{"formula": "SnZnO2", "sg": "P4mm", "xc": "PBE+D3(BJ)", "remark": "doubtful", "directionally averaged hole effective mass (harmonic mean) [m0]": 1.098}
{"formula": "luberoite (Pt₅Se₄)", "case": "-3% biaxial strain in the (001) plane", "xc": "GGA-PBEsol", "atomic volume [Å³/atom]": 17.8, "measured": "unstrained Pt5Se4 (P21/c): volume 18.35 Å³/atom (diffraction)"}